Calculations on HfMoAs(10-10) surface (P-62m) (18.3 Å film) with SOGGA yield a work function φ of 4.0 eV. Calculations on the point defect He_i^0 in CdAl2Te4 (P-42m) (28-atom cell) with r2SCAN+D3(BJ)-ATM yield a calculated widest DOS gap near the Fermi level E_F of 1.960 eV and a calculated energy of the lowest unoccupied state relative to the highest occupied state of 1.960 eV. With HSE06 hybrid DFT, we obtain for the (100) surface of Rb2RuCl5Br (I4mm) (3.5 Å film) a maximum spin magnetic moment on a single atom of 1.565 μB. With DFT (PBEsol), we obtain for Ba4LaO5(100) surface (I4) (12.8 Å film) a work function φ of 2.3 eV. Calculations on CaCu2AlS4 (I-42m) with r2SCAN+D3(BJ)-ATM yield a DOS within ~0.4 eV of E_F of 0.365 states/eV per atom. Calculations on the point defect Pb_Li in half-Heusler LiMgN (1 in 16) with r2SCAN meta-GGA (remark: doubtful: the moment doesn't fit the electron count, so bands are partly filled on this k-mesh) yield a calculated widest DOS gap near the Fermi level E_F of 1.083 eV and a calculated energy of the lowest unoccupied state relative to the highest occupied state of 0.000 eV. Measurements on undoped LiMgN (alloy, Fm-3m) find a band gap of 3.3 eV. Calculations on a film with its surfaces parallel to the (110) planes of Sc5GeS4 (about 12 Å thick ({210} on the underlying cubic axes), with Lu for the outermost Sc) with DFT (PBEsol) yield a DOS within ~0.2 eV of E_F of 0.467 states/eV per atom. With DFT-LDA, we obtain for the point defect As_S (site 1 of 2) in SrB2S4 (P2/m) (1 in 16) a net μ_spin per cell of 1 μB and a maximum spin magnetic moment on a single atom of 0.556 μB. Calculations on K6AsBi (P-6m2) with MACE-MPA-0 (machine-learned potential) yield an E_f of -0.3 eV/atom. With HSE06 hybrid DFT, we obtain for the point defect Ge_Ni^0 (site 2 of 4) in Ti5Ni5Ge6 (Pm) (32-atom cell) a DOS within ~0.4 eV of E_F of 0.380 states/eV per atom. With MS-B86bl, we obtain for Ba2AgZn3Sb4 (P-4m2) an E_f of -0.5 eV/atom. Calculations on a neutral H vacancy in H2Ti6O13 (C2/m) (42-atom cell) with r2SCAN meta-GGA yield a net μ_spin per cell of 1 μB and a maximum spin magnetic moment on a single atom of 0.661 μB.